Computed values

1. Y₄Sb₂Te₃ (P4̄3m): DFT (LDA) atomic volume 37.0 Å³/atom
2. cubic perovskite SRO: DFT-PBEsol (remark: not the ground state) atomic volume 12.0 Å³/atom [experiment: SrRuO3 (Pnma): volume 12.08 Å³/atom (diffraction)]
3. 4H hexagonal elemental silver, -0.75% uniaxial strain parallel to [11̄00]: DFT-PBEsol atomic volume 16.6 Å³/atom [experiment: unstrained Ag (P63/mmc): volume 18.04 Å³/atom (diffraction)]
4. MoReS₄ (P6̄m2): rVV10 atomic volume 18.5 Å³/atom
5. C15 HfV2 (Fd-3m): optB88-vdW atomic volume 16.3 Å³/atom [experiment: volume 16.87 Å³/atom (diffraction)]
6. AlB₇N₈ (Cmm2), -1.5% uniaxial strain parallel to [100]: GFN1-xTB (tight binding) atomic volume 10.1 Å³/atom
7. W₂MoO₉ (P4/mmm): PET-MAD-S 1.6 (machine-learned potential) atomic volume 13.7 Å³/atom
8. sinoite (disilicon dinitride oxide): SevenNet-l3i5 (machine-learned potential) atomic volume 12.2 Å³/atom [experiment: volume 11.76 Å³/atom (diffraction)]
9. Cu6SnPb (Pmm2): PET-MAD-S 1.6 (machine-learned potential) atomic volume 14.7 Å³/atom
10. Ta₂Nb₅VN₈ (P3m1), at a pressure of 6 GPa: PET-MAD-S 1.6 (machine-learned potential) atomic volume 12.4 Å³/atom
11. CuCdC₂O₆ (R3̄): DFT-PBE atomic volume 10.8 Å³/atom
12. InAl₂P₃ (P3m1): GFN1-xTB (tight binding) atomic volume 23.1 Å³/atom